First-principles data

compound; space group; case; theory; bulk modulus B0 [GPa]; experimental value
LiLuO2; I41/amd; -; GGA-PBEsol; 110; -
Mo2Nb; P-3m1, no. 164; -; GGA-PBEsol; 247; -
Hf2ZrC3; I4/mmm; -; PET-OMAD-S (machine-learned potential); 223; -
L12 PtAu3; Pm-3m; -; GGA-PBEsol; 200; -
GaSb; -; -1% (001) biaxial strain; GGA-PBEsol; 55; unstrained GaSb (F-43m): bulk modulus 57 GPa
MoHfCN; P3m1, no. 156; -; GGA-PBEsol; 297; -
TiTaC; R3m, no. 160; -; PET-OMat-S (machine-learned potential); 173; -
GaBP2; P3m1, no. 156; -; MACE-MPA-0+D3(BJ) (machine-learned potential); 107; -
B6Sb5As; Cm, no. 8; -; PET-OMAD-S (machine-learned potential); 105; -
tetragonal CsO2; I4/mmm; -; PET-OMAD-S (machine-learned potential); 25; -
ZnMg2O3; I4/mmm, no. 139; -; GGA-PBEsol; 168; -
Mo; -; under an applied pressure of 7.5 GPa; GGA-PBEsol; 312; Mo (bcc, Im-3m) at ambient pressure: bulk modulus 261.2 GPa (polycrystal, 293 K)
ordered Hf0.75Ti0.25N; Pm-3m, no. 221; -; PET-OMAD-S (machine-learned potential); 248; -
rutile IrO2; -; -; GGA-PBEsol; 301; -
ordered Ga0.5Al0.5N; R3m, no. 160; -; GGA-PBEsol; 195; -
SrPd2Ge2; I4/mmm; -; GGA-PBEsol; 86; -
ordered AlP0.5As0.5; P-4m2, no. 115; +1.5% (001) biaxial strain; GGA-PBEsol; 75; -
Mg2BaSb2; P-3m1, no. 164; -; PET-OMAD-S (machine-learned potential); 37; -
Al5MoTi2; P4/mmm, no. 123; -; GGA-PBEsol; 129; -
antifluorite K2Se; -; -; GGA-PBEsol; 17; -
MgCaS2; P4/mmm, no. 123; -; GGA-PBEsol; 68; -
antifluorite Na2S; Fm-3m, no. 225; +1.5% (110) biaxial strain; GGA-PBEsol; 27; unstrained Na2S (antifluorite, Fm-3m): bulk modulus 49.4 GPa
MgTe; Cmc21, no. 36; -; PET-OMAD-S (machine-learned potential); 36; -
rock-salt ScP; Fm-3m; -; CHGNet 0.3.0 (machine-learned potential); 73; -